CoPd (R-3m), +1.5% axial strain in the [0001] direction by PBEsol -> net magnetization 1.1 μB/atom; vs experiment: unstrained CoPd (alloy, Fm-3m): saturation moment per atom = 1.165 μB (magnetic induction)
CuCo7 (P4/mmm), ε_biax = -1.5% in the (001) plane by MACE-MPA-0 (machine-learned potential) -> mean atomic volume 11 A^3/atom
Fe5CoSe6 (P-3m1), +0.75% uniaxial strain along [11-20] by PET-OMat-S (machine-learned potential) -> E_strain 0.140 meV atom⁻¹, uniaxial stress (tension positive) 0.387 GPa
ScGa2AlO6 (R3), +2.4% axial strain in the [0001] direction by PET-OMAD-S (machine-learned potential) -> E_strain 4.594 meV atom⁻¹, uniaxial stress (tension positive) 6.160 GPa